Simulation summary

La2S3 [Pnma], +0.5% biaxial strain in the (001) plane | HSE03 | computed smallest direct gap: 1.402 eV; vs measured: unstrained La2S3 (γ, Th3P4-defect structure, I-43d): optical gap 2.8 eV
CdZnSSe [Pmm2], -1% biaxial strain in the (010) plane | Stillinger-Weber (force field) | volume: 23 Å³ per atom
antifluorite Na<sub>2</sub>O, (110) plane strained biaxially by +0.8% | HSE06@PBE | computed smallest direct gap: 3.446 eV
orthorhombic Ti<sub>2</sub>Nb<sub>2</sub>CN<sub>3</sub> [Pmmm], uniaxial strain ε = +0.5% along [010] | GGA-PBEsol | volume: 10 Å³ per atom
rock-salt ScS | LDA | formation energy: -2.2 eV per atom; vs measured: formation enthalpy -413 kJ/mol (powder, 298 K, mass-loss Knudsen effusion)
Al2ScInN4 [I-4m2] | PET-MAD-S 1.6+D3(BJ) (machine-learned potential) | lowest optical phonon at the zone centre (negative if imaginary): -99.04 cm⁻¹
orthorhombic PbVBO<sub>4</sub> [Cmce] | PBE+U | magnetic moment: 0.3 μB per atom
open-framework Si (Si24), under 2 GPa pressure | GGA-PBE | computed smallest direct gap: 0.546 eV; vs measured: Si (Cmcm) at ambient pressure: smallest direct gap 1.51 eV (single crystal, optical absorption)
monoclinic SiGe<sub>5</sub>Sb<sub>8</sub> [Pm] | SCAN | density of states within about 0.4 eV of the Fermi level: 0.271 states/eV per atom
elpasolite Cs<sub>2</sub>AgBiBr<sub>6</sub>, uniaxial strain ε = -0.75% along [111] | HSE06@PBE | computed band gap: 2.0 eV; vs measured: unstrained Cs2AgBiBr6 (double perovskite, Fm-3m): band gap 2.1 eV (indirect, approximate)
trigonal Al<sub>2</sub>Cu [P-3m1], (0001) plane strained biaxially by -2% | GGA-PBEsol | lowest optical phonon at the zone centre (negative if imaginary): 155.8 cm⁻¹
trigonal GaAlBN<sub>3</sub> [P3m1] | MACE-MPA-0 (machine-learned potential) | volume: 9 Å³ per atom